Calculated properties

Compound & Space group & System & experiment & Functional & Remark & Result \\
\hline
ordered CdS0.375Se0.625 & R3m & - & - & EV93 & - & calculated direct gap Eg,dir 1.296 eV \\
AlGa2P2Sb & I-4m2 & - & - & DFT-r2SCAN & - & electron band mass 0.14 m_e \\
Fe2CaI6 & C2/m & in the unit cell of PbFe2I6 & - & r²SCAN+rVV10 & without LO-TO splitting & top zone-centre optical mode 214 cm^-1 \\
NbTa2TiC2 & Pm & - & - & HISS & - & volume 13.5 A^3/atom \\
Ga3N2P & I-4m2 & - & - & DFT-r2SCAN & - & formation energy -0.39 eV/atom \\
Hg3TeS2 & C2 & - & - & DFT-r2SCAN & - & ρ 7.639 g cm⁻³; mean nearest-neighbor separation 2.449 angstrom; cell length a 21.07 angstrom; b 4.485 angstrom; length of lattice vector c 7.869 angstrom; interaxial angle β in the conventional cell 111.9 deg \\
SrCa3Pb6Ga2 & R3m & - & - & MS-PBEl & - & formation energy -0.35 eV/atom \\
Hf2N2S & Immm & -1.2% [010] uniaxial strain & - & sX-LDA & - & calculated band gap 2.72 eV \\
HfNi3 & Pm-3m & - & - & DFT-r2SCAN & doubtful: the average over energy may be far from the value at the Fermi level itself, and can even change the other way & DOS within ~0.2 eV of EF 0.299 states/eV per atom \\
silver orthothiophosphate (Ag3PS4) & P-43m & - & Ag3PS4 (Pmn21): band gap = 2.43 eV (powder, diffuse reflectance) & SOGGA11 & - & calculated band gap 0.89 eV \\
HfRu2Si2 & I4/mmm & - & - & DFT-HSE06 & - & DOS within ~0.2 eV of EF 0.230 states/eV per atom \\
L12 GaFe3 & Pm-3m & - & GaFe3 (Fm-3m): ordered moment = 2.18 μB (for Fe, 298 K, site D) & DFT-PBEsol & - & DOS within ~0.2 eV of EF 0.562 states/eV per atom; mean carrier speed at the Fermi energy 2.608 10⁵ m/s; spin polarization around the Fermi energy -0.76 %; highest spin magnetic moment among all atomic sites 2.342 μ_B \\